First-principles data

crystal & space group & functional & formation energy [eV per atom] & experiment \\
\hline
hexagonal niobium disilicide & P6222 & RPBE on r2SCAN geometries & -0.53 & formation enthalpy -32.1 kcal/mol (298 K) \\
cubic rhodium aluminide & Pm-3m & optB86b-vdW on r2SCAN geometries & -1.07 & formation enthalpy -212.7 kJ/mol, or -1.102 eV/atom (powder, direct synthesis calorimetry) \\